DFT results

| Compound | Symmetry | Case | Theory | Remark | Result | observed |
|---|---|---|---|---|---|---|
| NbVO4 | P2/c | at 300 K | r2SCAN+U | - | lattice thermal conductivity 11 W/(m·K); isotopically pure lattice thermal conductivity 11 W/(m·K); lattice thermal conductivity of a polycrystal with 100 nm grains 7.3 W/(m·K); phonon thermal diffusivity Dph 3.8 mm²/s; volumetric specific heat at constant volume 2.84 MJ/(m³ K); Cv-weighted anharmonic phonon linewidth as % of frequency 1.7 | - |
| triclinic Y₂SiO₄(CO₃) | P1̄ | absolute temperature 600 K | r2SCAN | - | κL along a 2.8 W/(m·K); lattice thermal conductivity along the b axis 2.5 W/(m·K); κL,c 2.2 W/(m·K) | - |
| triclinic Ca₂ZrTiGe₂O₁₀ | P1̄ | absolute temperature 300 K | r2SCAN | - | lattice thermal conductivity 3.2 W/(m·K); isotopically pure lattice thermal conductivity 3.2 W/(m·K); lattice thermal conductivity of a polycrystal with 100 nm grains 2.7 W/(m·K); phonon thermal diffusivity Dph 1.3 mm²/s; volumetric specific heat at constant volume 2.47 MJ/(m³ K); Cv-weighted anharmonic phonon linewidth as % of frequency 3.2 | - |
| tetragonal NaEuCu₂F₈ | I422 | absolute temperature 300 K | r2SCAN | - | κL along a 2.0 W/(m·K); lattice thermal conductivity along the b axis 2.0 W/(m·K); κL,c 2.4 W/(m·K) | - |
| monoclinic LaEuI₄ | C2/c | absolute temperature 600 K | r2SCAN+rVV10 | - | κL along a 0.50 W/(m·K); lattice thermal conductivity along the b axis 0.32 W/(m·K); κL,c 0.45 W/(m·K) | - |
| monoclinic Zn(IO₃)₂ | P2₁ | absolute temperature 600 K | r2SCAN | - | κL along a 1.2 W/(m·K); lattice thermal conductivity along the b axis 0.75 W/(m·K); κL,c 1.2 W/(m·K) | - |
| Ti2GaC MAX phase | P63/mmc | at 600 K | r2SCAN | metallic, and in good metals electrons carry most of the heat; by r2SCAN, their part is 50 W/(m K) at 300 K; the lattice part leaves out scattering by electrons, so may be too high | lattice thermal conductivity 7.5 W/(m·K); isotopically pure lattice thermal conductivity 7.6 W/(m·K); lattice thermal conductivity of a polycrystal with 100 nm grains 4.8 W/(m·K); phonon thermal diffusivity Dph 2.6 mm²/s; volumetric specific heat at constant volume 2.85 MJ/(m³ K); Cv-weighted anharmonic phonon linewidth as % of frequency 2.6 | - |
| orthorhombic Al₂GeO₄ | Ama2 | absolute temperature 300 K | r2SCAN | - | lattice thermal conductivity 11 W/(m·K); isotopically pure lattice thermal conductivity 12 W/(m·K); lattice thermal conductivity of a polycrystal with 100 nm grains 6.7 W/(m·K); phonon thermal diffusivity Dph 5.5 mm²/s; volumetric specific heat at constant volume 2.09 MJ/(m³ K); Cv-weighted anharmonic phonon linewidth as % of frequency 1.2 | - |
| rhombohedral SrTi(BO₃)₂ | R3̄ | absolute temperature 300 K | r2SCAN | - | lattice thermal conductivity 5.5 W/(m·K); isotopically pure lattice thermal conductivity 5.5 W/(m·K); lattice thermal conductivity of a polycrystal with 100 nm grains 4.1 W/(m·K); phonon thermal diffusivity Dph 2.3 mm²/s; volumetric specific heat at constant volume 2.36 MJ/(m³ K); Cv-weighted anharmonic phonon linewidth as % of frequency 2.3 | - |
| orthorhombic SbO₂ | Pna2₁ | absolute temperature 600 K | r2SCAN | - | lattice thermal conductivity 3.0 W/(m·K); isotopically pure lattice thermal conductivity 3.0 W/(m·K); lattice thermal conductivity of a polycrystal with 100 nm grains 2.4 W/(m·K); phonon thermal diffusivity Dph 1.0 mm²/s; volumetric specific heat at constant volume 2.93 MJ/(m³ K); Cv-weighted anharmonic phonon linewidth as % of frequency 3.7 | - |
| rhombohedral TlBiSe₂ | R3̄m | absolute temperature 300 K | r2SCAN+rVV10 | - | lattice thermal conductivity 1.1 W/(m·K); isotopically pure lattice thermal conductivity 1.1 W/(m·K); lattice thermal conductivity of a polycrystal with 100 nm grains 0.92 W/(m·K); phonon thermal diffusivity Dph 0.79 mm²/s; volumetric specific heat at constant volume 1.38 MJ/(m³ K); Cv-weighted anharmonic phonon linewidth as % of frequency 6.4 | thermal conductivity 1.1 W/(m K) (300 K, less the electrons' part) |
| monoclinic Y₄Al₂O₉ | P2₁/c | absolute temperature 600 K | r2SCAN | - | lattice thermal conductivity 2.0 W/(m·K); isotopically pure lattice thermal conductivity 2.0 W/(m·K); lattice thermal conductivity of a polycrystal with 100 nm grains 1.7 W/(m·K); phonon thermal diffusivity Dph 0.72 mm²/s; volumetric specific heat at constant volume 2.82 MJ/(m³ K); Cv-weighted anharmonic phonon linewidth as % of frequency 6.0 | - |
| orthorhombic Ti₂Sn₃O₁₀ | Cmm2 | absolute temperature 600 K | r2SCAN | - | lattice thermal conductivity 3.2 W/(m·K); isotopically pure lattice thermal conductivity 3.2 W/(m·K); lattice thermal conductivity of a polycrystal with 100 nm grains 2.9 W/(m·K); phonon thermal diffusivity Dph 0.95 mm²/s; volumetric specific heat at constant volume 3.33 MJ/(m³ K); Cv-weighted anharmonic phonon linewidth as % of frequency 7.3 | - |
| orthorhombic Ca₃VN₃ | Cmcm | absolute temperature 300 K | r2SCAN | - | lattice thermal conductivity 8.2 W/(m·K); isotopically pure lattice thermal conductivity 8.3 W/(m·K); lattice thermal conductivity of a polycrystal with 100 nm grains 5.1 W/(m·K); phonon thermal diffusivity Dph 3.9 mm²/s; volumetric specific heat at constant volume 2.11 MJ/(m³ K); Cv-weighted anharmonic phonon linewidth as % of frequency 1.5 | - |
| monoclinic CoMnSeO₆ | C2/c | absolute temperature 600 K | r2SCAN+U | - | lattice thermal conductivity 8.5 W/(m·K); isotopically pure lattice thermal conductivity 8.6 W/(m·K); lattice thermal conductivity of a polycrystal with 100 nm grains 6.6 W/(m·K); phonon thermal diffusivity Dph 2.2 mm²/s; volumetric specific heat at constant volume 3.92 MJ/(m³ K); Cv-weighted anharmonic phonon linewidth as % of frequency 1.7 | - |
| orthorhombic LiSr₃As₂H | Pnma | absolute temperature 300 K | r2SCAN | - | lattice thermal conductivity 2.3 W/(m·K); isotopically pure lattice thermal conductivity 2.4 W/(m·K); lattice thermal conductivity of a polycrystal with 100 nm grains 1.8 W/(m·K); phonon thermal diffusivity Dph 1.6 mm²/s; volumetric specific heat at constant volume 1.45 MJ/(m³ K); Cv-weighted anharmonic phonon linewidth as % of frequency 1.6 | - |
| trigonal Sc₂WO₆ | P321 | absolute temperature 600 K | r2SCAN | - | lattice thermal conductivity 2.5 W/(m·K); isotopically pure lattice thermal conductivity 2.5 W/(m·K); lattice thermal conductivity of a polycrystal with 100 nm grains 2.1 W/(m·K); phonon thermal diffusivity Dph 0.76 mm²/s; volumetric specific heat at constant volume 3.26 MJ/(m³ K); Cv-weighted anharmonic phonon linewidth as % of frequency 6.0 | - |
| monoclinic Hg₂P₃Cl | C2/c | absolute temperature 300 K | r2SCAN | - | lattice thermal conductivity 1.6 W/(m·K); isotopically pure lattice thermal conductivity 1.6 W/(m·K); lattice thermal conductivity of a polycrystal with 100 nm grains 1.2 W/(m·K); phonon thermal diffusivity Dph 0.95 mm²/s; volumetric specific heat at constant volume 1.67 MJ/(m³ K); Cv-weighted anharmonic phonon linewidth as % of frequency 2.6 | - |
| rhombohedral HgGaSbTe | R3m | absolute temperature 300 K | r2SCAN+rVV10 | - | lattice thermal conductivity 1.9 W/(m·K); isotopically pure lattice thermal conductivity 1.9 W/(m·K); lattice thermal conductivity of a polycrystal with 100 nm grains 1.5 W/(m·K); phonon thermal diffusivity Dph 1.4 mm²/s; volumetric specific heat at constant volume 1.28 MJ/(m³ K); Cv-weighted anharmonic phonon linewidth as % of frequency 4.5 | - |
| monoclinic ThWO₄(TeO₃) | P2₁/c | absolute temperature 300 K | r2SCAN | - | lattice thermal conductivity 1.9 W/(m·K); isotopically pure lattice thermal conductivity 1.9 W/(m·K); lattice thermal conductivity of a polycrystal with 100 nm grains 1.6 W/(m·K); phonon thermal diffusivity Dph 0.80 mm²/s; volumetric specific heat at constant volume 2.32 MJ/(m³ K); Cv-weighted anharmonic phonon linewidth as % of frequency 2.9 | - |
| monoclinic Li₂MnSiO₄ | Pc | absolute temperature 600 K | r2SCAN+U | - | lattice thermal conductivity 3.6 W/(m·K); isotopically pure lattice thermal conductivity 3.6 W/(m·K); lattice thermal conductivity of a polycrystal with 100 nm grains 2.9 W/(m·K); phonon thermal diffusivity Dph 1.0 mm²/s; volumetric specific heat at constant volume 3.48 MJ/(m³ K); Cv-weighted anharmonic phonon linewidth as % of frequency 4.0 | - |
| monoclinic Pb₂CdO₂Br₂ | C2/m | absolute temperature 300 K | r2SCAN+rVV10 | - | lattice thermal conductivity 2.2 W/(m·K); isotopically pure lattice thermal conductivity 2.2 W/(m·K); lattice thermal conductivity of a polycrystal with 100 nm grains 1.6 W/(m·K); phonon thermal diffusivity Dph 1.3 mm²/s; volumetric specific heat at constant volume 1.67 MJ/(m³ K); Cv-weighted anharmonic phonon linewidth as % of frequency 2.9 | - |
| monoclinic BaNbF₇ | P2₁/m | absolute temperature 300 K | r2SCAN | - | lattice thermal conductivity 0.81 W/(m·K); isotopically pure lattice thermal conductivity 0.81 W/(m·K); lattice thermal conductivity of a polycrystal with 100 nm grains 0.78 W/(m·K); phonon thermal diffusivity Dph 0.34 mm²/s; volumetric specific heat at constant volume 2.38 MJ/(m³ K); Cv-weighted anharmonic phonon linewidth as % of frequency 7.8 | - |
| orthorhombic GeP₂ | Pbam | absolute temperature 600 K | r2SCAN+rVV10 | - | lattice thermal conductivity 10 W/(m·K); isotopically pure lattice thermal conductivity 11 W/(m·K); lattice thermal conductivity of a polycrystal with 100 nm grains 7.0 W/(m·K); phonon thermal diffusivity Dph 5.4 mm²/s; volumetric specific heat at constant volume 1.88 MJ/(m³ K); Cv-weighted anharmonic phonon linewidth as % of frequency 0.89 | - |
| tetragonal AgAl₃As₂Se₂ | P4̄m2 | absolute temperature 300 K | r2SCAN | - | lattice thermal conductivity 2.6 W/(m·K); isotopically pure lattice thermal conductivity 2.6 W/(m·K); lattice thermal conductivity of a polycrystal with 100 nm grains 2.1 W/(m·K); phonon thermal diffusivity Dph 1.7 mm²/s; volumetric specific heat at constant volume 1.58 MJ/(m³ K); Cv-weighted anharmonic phonon linewidth as % of frequency 2.6 | - |
| orthorhombic Ba₄Ti₃O₁₀ | Fmm2 | absolute temperature 300 K | r2SCAN | - | κL along a 4.2 W/(m·K); lattice thermal conductivity along the b axis 2.4 W/(m·K); κL,c 3.8 W/(m·K) | - |
| Cu2CdGeTeSe3 | Cm | at 300 K | r2SCAN+rVV10 | - | κL along a 3.8 W/(m·K); lattice thermal conductivity along the b axis 4.0 W/(m·K); κL,c 3.5 W/(m·K) | - |
| monoclinic PtSnSe₄ | C2/m | absolute temperature 600 K | r2SCAN+rVV10 | - | lattice thermal conductivity 7.7 W/(m·K); isotopically pure lattice thermal conductivity 7.8 W/(m·K); lattice thermal conductivity of a polycrystal with 100 nm grains 4.9 W/(m·K); phonon thermal diffusivity Dph 4.5 mm²/s; volumetric specific heat at constant volume 1.72 MJ/(m³ K); Cv-weighted anharmonic phonon linewidth as % of frequency 1.4 | - |
| monoclinic Ba₂V₃O₉ | P2₁ | absolute temperature 300 K | r2SCAN+U | - | lattice thermal conductivity 0.86 W/(m·K); isotopically pure lattice thermal conductivity 0.86 W/(m·K); lattice thermal conductivity of a polycrystal with 100 nm grains 0.80 W/(m·K); phonon thermal diffusivity Dph 0.41 mm²/s; volumetric specific heat at constant volume 2.09 MJ/(m³ K); Cv-weighted anharmonic phonon linewidth as % of frequency 5.2 | - |
| trigonal LaScTeO₆ | P3̄1c | absolute temperature 300 K | r2SCAN | - | lattice thermal conductivity 5.8 W/(m·K); isotopically pure lattice thermal conductivity 5.8 W/(m·K); lattice thermal conductivity of a polycrystal with 100 nm grains 4.3 W/(m·K); phonon thermal diffusivity Dph 2.6 mm²/s; volumetric specific heat at constant volume 2.22 MJ/(m³ K); Cv-weighted anharmonic phonon linewidth as % of frequency 1.4 | - |
| orthorhombic Sc₂Te | Pnma | absolute temperature 300 K | r2SCAN | metallic, and in good metals electrons carry most of the heat; the lattice part leaves out scattering by electrons, so may be too high | κL along a 1.5 W/(m·K); lattice thermal conductivity along the b axis 2.8 W/(m·K); κL,c 2.2 W/(m·K) | - |
| orthorhombic HoAsS | Pnma | absolute temperature 600 K | r2SCAN | metallic, and in good metals electrons carry most of the heat; the lattice part leaves out scattering by electrons, so may be too high | κL along a 2.0 W/(m·K); lattice thermal conductivity along the b axis 5.3 W/(m·K); κL,c 4.9 W/(m·K) | - |